Computed values

1. Mo3CP2 (R32), (10-10) surface, 7.8 Å film: DFT-PBEsol DOS within ~0.2 eV of E_F 0.610 states/eV per atom
2. hexagonal trinickel nitride(11-20) surface, 11.5 Å slab: DFT-PBEsol DOS within ~0.2 eV of E_F 0.767 states/eV per atom
3. hafnium(IV) telluride (HfTe2) (#164), two-dimensional (2D) nanosheet, N = 3 layers: DFT (LDA) DOS within ~0.2 eV of E_F 0.293 states/eV per atom
4. SrAl4(100) surface (#139), 11.0 Å slab: DFT-PBEsol DOS within ~0.2 eV of E_F 0.389 states/eV per atom
5. CoNi (P-6m2), (11-20) surface, 8.6 Å film: DFT-r2SCAN DOS within ~0.2 eV of E_F 0.959 states/eV per atom, spin polarization near E_F -77.57 %, maximum atom-resolved spin moment 2.093 μ_B
6. In (I4/mmm), (100) surface, 11.5 Å film: DFT-r2SCAN DOS within ~0.2 eV of E_F 0.513 states/eV per atom
7. h-TiAl2: DFT-PBEsol DOS within ~0.2 eV of E_F 0.431 states/eV per atom
8. zirconium(III) nitride (ZrN) (#194), (10-10) surface plane, 5.5 Å slab: DFT-PBE DOS within ~0.2 eV of E_F 0.239 states/eV per atom
9. CoNiAl2(100) surface (#4), 13.7 Å slab: DFT (LDA) DOS within ~0.2 eV of E_F 0.653 states/eV per atom
10. MnAu2(001) surface (#139), 8.7 Å slab: DFT (LDA) DOS within ~0.2 eV of E_F 0.642 states/eV per atom, spin polarization near E_F -39.58 %, maximum atom-resolved spin moment 3.828 μ_B
11. rhombohedral nickel sulphide(11-20) surface, 9.4 Å slab: DFT (LDA) (remark: doubtful) DOS within ~0.2 eV of E_F 0.453 states/eV per atom
12. cubic columbium carbide(001) surface, 6.7 Å slab: PW91 DOS within ~0.2 eV of E_F 0.395 states/eV per atom
13. HfTaC2 (R-3m), (11-20) surface, 9.7 Å film: DFT-PBE DOS within ~0.2 eV of E_F 0.381 states/eV per atom
14. AgIn, slab model of the (100) surface, thickness t ≈ 7 Å (ordered-cell indices): rev-vdW-DF2 DOS within ~0.2 eV of E_F 0.493 states/eV per atom
15. L12 Pt3Zn: optB88-vdW DOS within ~0.2 eV of E_F 0.901 states/eV per atom
16. Ni2GeSi (Pmn21), (010) surface, 10.7 Å film: DFT (LDA) (remark: doubtful) DOS within ~0.2 eV of E_F 0.456 states/eV per atom
17. VHfTaSe6 (R3): DFT-PBE DOS within ~0.2 eV of E_F 0.433 states/eV per atom, spin polarization near E_F 49.71 %, maximum atom-resolved spin moment 1.925 μ_B
18. ZrNb2CN2(010) surface (#71), 6.7 Å slab: DFT-r2SCAN (remark: doubtful: the k-mesh, or the interpolation on it, may be too coarse) DOS within ~0.2 eV of E_F 0.330 states/eV per atom
19. MoPt2-type VNi2: DFT-PBEsol DOS within ~0.2 eV of E_F 0.851 states/eV per atom, average Fermi velocity 3.506 10⁵ m/s
20. titanium (Ti) (#225), (110) surface plane, 5.7 Å slab: DFT-PBEsol DOS within ~0.2 eV of E_F 1.802 states/eV per atom
21. Si2CGe(11-20) surface (#160), 6.6 Å slab: DFT-PBE DOS within ~0.2 eV of E_F 0.319 states/eV per atom
22. η-Hf3N2(11-20) surface (#166), 6.4 Å slab: DFT-PBEsol DOS within ~0.2 eV of E_F 0.696 states/eV per atom
23. LaMn2Si2 (#139): DFT-PBE DOS within ~0.2 eV of E_F 0.615 states/eV per atom, spin polarization near E_F -13.17 %, maximum atom-resolved spin moment 1.853 μ_B; vs experiment: ordered moment 2.74 μB (for Mn, 4.2 K, neutron powder diffraction)
24. alpha-MoSi2 (I4/mmm), (001) surface, 7.8 Å film: DFT-PBE DOS within ~0.2 eV of E_F 0.465 states/eV per atom
25. L10 PdPt (P4/mmm): r2SCAN+D3(BJ)-ATM DOS within ~0.2 eV of E_F 1.709 states/eV per atom, average Fermi velocity 3.464 10⁵ m/s
26. Pb4SiGe(101) surface (#123), 16.6 Å slab: DFT-PBE DOS within ~0.2 eV of E_F 0.488 states/eV per atom
27. RuCu2(001) surface (#139), 17.5 Å slab: DFT-PBE DOS within ~0.2 eV of E_F 0.932 states/eV per atom
28. B33 ZrNi(001) surface, 10.2 Å slab: PW91 DOS within ~0.2 eV of E_F 0.862 states/eV per atom
29. CoWP(010) surface (#62), 5.6 Å slab: rev-vdW-DF2 DOS within ~0.2 eV of E_F 0.941 states/eV per atom
30. cupric telluride (CuTe) (#225), (110) surface plane, 3.8 Å slab: DFT-PBEsol DOS within ~0.2 eV of E_F 1.099 states/eV per atom
31. MnFeGe4 (#97): DFT-PBE DOS within ~0.2 eV of E_F 0.529 states/eV per atom, spin polarization near E_F -23.96 %, maximum atom-resolved spin moment 1.363 μ_B
32. FeCo, slab model of the (110) surface, t ≈ 10 Å, outermost Co atoms replaced with Ti: WC (remark: doubtful) DOS within ~0.2 eV of E_F 1.071 states/eV per atom, spin polarization near E_F -39.70 %, maximum atom-resolved spin moment 2.643 μ_B